Computed values

* K2AgInBr6 [Fm-3m]: GGA-PBEsol volume 32 A^3/atom
* CaGa₂ [No. 194]: r²SCAN volume 21 A^3/atom
* In₅Ga₃P₃Sb₅ [No. 6]: r²SCAN volume 29 A^3/atom
* Nb₂MoCN₂ [No. 187]: MACE-MPA-0 (machine-learned potential) volume 11 A^3/atom
* KNaH₂Se₂ [No. 6]: PET-OMat-S+D3(BJ) (machine-learned potential) volume 22 A^3/atom
* Ga₆AsP₃N₂ [No. 1]: LDA volume 17 A^3/atom
* LaThRu₆B₄ [No. 191]: GGA-PBEsol volume 13 A^3/atom
* GeTiO₃ [No. 148]: rev-vdW-DF2 volume 14 A^3/atom
* RhSb2Se8 [P-1]: PET-OMAD-S (machine-learned potential) volume 23 A^3/atom
* rutile (titanium dioxide): SevenNet-0 (machine-learned potential) volume 11 A^3/atom; vs measured: volume = 10.38 Å³/atom (diffraction)
* In₂GaP₃ [No. 36]: GGA-PBE volume 24 A^3/atom
* ordered Sn₀.₇₅Ge₀.₂₅ [No. 122]: MACE-MPA-0 (machine-learned potential) volume 26 A^3/atom
* Cu₇Ni₅Al₄ [No. 215]: PET-OMat-S (machine-learned potential) volume 12 A^3/atom
* TiPN3 [Amm2]: GGA-PBEsol volume 13 A^3/atom
* In₃AlGa₂N₆ [No. 8]: GFN1-xTB (tight binding) volume 15 A^3/atom
* ordered Sn₀.₂₅Si₀.₂₅Ge₀.₅ [No. 8]: PET-OMAD-S (machine-learned potential) volume 26 A^3/atom
* In₂Al₃As₃P₂ [No. 44]: GGA-PBEsol volume 24 A^3/atom
* CdHgSeTe [No. 160]: GGA-PBEsol volume 31 A^3/atom
* delta-Al₃Ni₂ [No. 164]: SevenNet-0 (machine-learned potential) volume 14 A^3/atom
* CsAuO [I4/mmm]: GGA-PBEsol volume 26 A^3/atom; vs measured: volume = 26.54 Å³/atom (diffraction)
* scheelite-type calcium molybdate [No. 88]: GGA-PBE volume 13 A^3/atom; vs measured: volume = 12.99 Å³/atom (298 K, diffraction)
* In₂Ga₂AlP₄As [No. 8]: PET-OMat-S+D3(BJ) (machine-learned potential) volume 23 A^3/atom
* ZrSnS₄ [No. 10]: r2SCAN+D3(BJ) volume 23 A^3/atom
* Sc₂In₃AlN₆ [No. 12]: GGA-PBEsol volume 11 A^3/atom